Computed values

r²SCAN run on LuAuIn (P-62m) finished: mean atomic volume = 21.8 Å³/atom
r²SCAN run on Ni7Ge4 (Imm2) finished: heat of formation = -0.24 eV/atom
r²SCAN run on cerium niobium oxide (CeNbO4) (#88) finished: mean atomic volume = 13.8 Å³/atom [measured: CeNbO4 (C2/c): volume = 13.54 Å³/atom (100 K, diffraction)]
r2SCAN+rVV10 run on Bi2InSe4I (#12) finished: heat of formation = -0.53 eV/atom
PET-MAD run on magnesium silver antimonide (MgAgSb) (#216), temperature: 800 finished: thermal expansion anisotropy (α_max − α_min along the cell axes) from 300 K to 800 K in MD with a universal potential = 0.0 ppm/°C
HSE run on lanthanum gallium oxide (LaGaO3) (#221) finished: calculated bandgap energy = 4.74 eV [measured: LaGaO3 (orthorhombic perovskite, Pnma): band gap = 4.4 eV]
r²SCAN run on Ta2MoOs (Fm-3m) finished: calculated bandgap energy = 0.00 eV
r2SCAN+U run on manganese iron niobium oxide (MnFeNb4O12) (#18) finished: magnetic moment = 0.00 Bohr magnetons per atom
r²SCAN run on Na2La2PtO6 (C2) finished: calculated density = 6.88 g/cm³, energy relative to competing phases = 2 meV per atom, cohesive energy = 5.38 eV/atom
HSE run on ramsdellite-type TiO2 finished: mean atomic volume = 11.3 Å³/atom [measured: volume = 11.43 Å³/atom (diffraction)]
r2SCAN, quasi-harmonic to first order run on K2NiF4-type Ba2SnO4 finished: axial thermal expansivity (1/c)(dc/dT) at 300 K from the r2SCAN meta-GGA = 10.6 ppm/°C
r²SCAN run on Al(IO3)3 (#173) finished: magnetic moment = 0.00 Bohr magnetons per atom